First-principles data

NaMg4Sc in F-43m, Ta substituting for Sc, 1 in 4 / GGA-PBEsol / density of states N(E) averaged over approximately E_F ± 0.4 eV 0.834 states/eV per atom
orthorhombic Ru2CoNi3Al6 intermetallic in Cmmm, orthorhombic, neutral C interstitial (C_i), 36-atom cell / AM05 / density of states N(E) averaged over approximately E_F ± 0.4 eV 0.427 states/eV per atom
orthorhombic TiMoAl4 intermetallic in Amm2, orthorhombic, Zn atom occupying an Al lattice site (Zn_Al) (site 3 of 4), 1 in 24 / GGA-PBEsol / density of states N(E) averaged over approximately E_F ± 0.4 eV 0.597 states/eV per atom
hexagonal hafnium molybdenum nitride (HfMoN2) in P-6m2, hexagonal, neutral Hf-site vacancy (V_Hf), 32-atom cell / r²SCAN / density of states N(E) averaged over approximately E_F ± 0.4 eV 0.501 states/eV per atom
C15 HfZn2 in Fd-3m, cubic / GGA-PBE (remark: doubtful: the average over energy may be far from the value at the Fermi level itself, and can even change the other way) / density of states N(E) averaged over approximately E_F ± 0.4 eV 0.906 states/eV per atom
hexagonal tungsten molybdenum nitride (WMoN2) in P63/mmc, hexagonal, neutral W-site vacancy (V_W), 32-atom cell / DFT-LDA / density of states N(E) averaged over approximately E_F ± 0.4 eV 0.362 states/eV per atom
C15 CaPd2 / GGA-PBE / density of states N(E) averaged over approximately E_F ± 0.4 eV 0.516 states/eV per atom
trigonal MoSi4C5 in P3m1, trigonal, Sb atom occupying a Si lattice site (Sb_Si) (site 4 of 4), 1 in 16 / WC / density of states N(E) averaged over approximately E_F ± 0.4 eV 0.230 states/eV per atom
orthorhombic tin germanide (SnGe4) in Imm2, orthorhombic / GGA-PBEsol / density of states N(E) averaged over approximately E_F ± 0.4 eV 0.064 states/eV per atom
monoclinic Ta3GeSi5 in C2, monoclinic, neutral antisite Si on the Ta sublattice (Si_Ta) (10-fold site), 27-atom cell / GGA-PBE / density of states N(E) averaged over approximately E_F ± 0.4 eV 0.324 states/eV per atom
hexagonal manganese telluride (MnTe) in P63/mmc, hexagonal / GGA-PBEsol (remark: not the ground state) / density of states N(E) averaged over approximately E_F ± 0.4 eV 1.022 states/eV per atom / spin polarization P close to the Fermi level -38.60 % / largest on-site spin moment 3.490 μB [observed: ordered moment 4.62 μB (for Mn, at 2 K, by neutron diffraction, on a single crystal)]
trigonal Au2Cu2In3Sn intermetallic in P3m1, trigonal, Ni atom occupying an Au lattice site (Ni_Au) (next to 2 Cu, 3 In and 3 Sn), 25% Ni / GGA-PBE / density of states N(E) averaged over approximately E_F ± 0.4 eV 0.401 states/eV per atom